DFT results

## LaAlBr6 [Pnna]
PBEsol ΔSCF, scaled to measurement results
predicted lowest Ce³⁺ 4f → 5d excitation energy: 3.53 eV

## cesium strontium bromide (CsSrBr3) [Pnma]
r2SCAN+U ΔSCF, scaled to measurement results
predicted lowest Ce³⁺ 4f → 5d excitation energy: 3.59 eV